Simulation summary

With PET-MAD-S 1.6 (machine-learned potential), we obtain for BaZn2Al4Ga in Immm a formation energy of -0.2 eV per atom. Calculations on ordered Mg0.2Cd0.8S0.6Te0.4 in I-4m2 with DFT (PBEsol) yield a formation energy of -0.6 eV per atom. Calculations on ordered SnTe0.25S1.75 in Fmm2 with r2SCAN+D3(BJ) yield a formation energy of -0.4 eV per atom. Calculations on MgCu9Sn2 in R-3m with SevenNet-0 (machine-learned potential) yield a formation energy of 0.0 eV per atom. Calculations on SnSiGe2Se8 in C2 with MACE-MPA-0 (machine-learned potential) yield a formation energy of -0.3 eV per atom. With HSE06 hybrid DFT, we obtain for Sr2PdNi3As4 in P-4m2 a formation energy of -0.7 eV per atom. Calculations on SrBiAsS6 in P312 with rVV10 (remark: doubtful: it includes the strain energy of another functional's geometry) yield a formation energy of -0.4 eV per atom. With HSE06 hybrid DFT, we obtain for Mg1 Ni2 P2 in I4/mmm (remark: doubtful: it includes the strain energy of another functional's geometry) a formation energy of -0.6 eV per atom. With DFT (PBEsol), we obtain for ZrNb3C2N2 in P4/mmm a formation energy of -1.1 eV per atom. With r2SCAN+rVV10, we obtain for B2 Ba2 Co1 O6 in C2/m (remark: not the ground state; doubtful: it includes the strain energy of another functional's geometry) a formation energy of -2.7 eV per atom. Calculations on Co1 Ge1 Ni2 Pt1 Si1 in Imm2 with SOGGA (remark: doubtful: it includes the strain energy of another functional's geometry) yield a formation energy of -0.5 eV per atom. With HSE06 hybrid DFT, we obtain for As5 La8 S3 in R-3m a formation energy of -2.1 eV per atom. With r2SCAN meta-GGA, we obtain for Cd1 Se2 Te1 Zn2 in P3m1 a formation energy of -0.7 eV per atom. With PET-OMat-S+D3(BJ) (machine-learned potential), we obtain for Sr3Mg2Cu2As4 in P-3m1 a formation energy of -0.9 eV per atom. Calculations on Bi1 O6 Pb1 Sc1 Sr1 in R3 with DFT-LDA (remark: doubtful: it includes the strain energy of another functional's geometry) yield a formation energy of -2.3 eV per atom. Calculations on ordered Mo0.5W0.5Cl3Br in Imm2 with HSE06 hybrid DFT (remark: doubtful: it includes the strain energy of another functional's geometry) yield a formation energy of -0.8 eV per atom. Calculations on Au1 O1 P2 Y2 in C2/m with r2SCAN meta-GGA yield a formation energy of -1.9 eV per atom. Calculations on Ti5AlPb2 in I4/mcm with SevenNet-l3i5 (machine-learned potential) yield a formation energy of -0.2 eV per atom. Calculations on a sheet of Ni1 Ta1 Te2 in Pmna (1-layer) with r2SCAN+D3(BJ) yield a formation energy of -0.3 eV per atom. Calculations on Cu1 F6 Zr1 in C2/m with DFT (PBEsol) yield a formation energy of -2.9 eV per atom. With PET-OMAD-S (machine-learned potential), we obtain for Na1 Se1 in P6_3/mmc a formation energy of -0.8 eV per atom. Experiment gives it a formation enthalpy of -193.9 kJ/mol (reaction calorimetry in liquid ammonia). With PET-OMat-S (machine-learned potential), we obtain for Co1 Fe1 Ni3 Pt4 in Cm a formation energy of -0.1 eV per atom. With DFT (PBEsol), we obtain for ordered AgPtAl0.5Ga0.5 in Pm a formation energy of -0.4 eV per atom. Calculations on Sc1 Se1 Te1 in Cmcm with r2SCAN+SOC (remark: doubtful: it includes the strain energy of another functional's geometry) yield a formation energy of -1.4 eV per atom.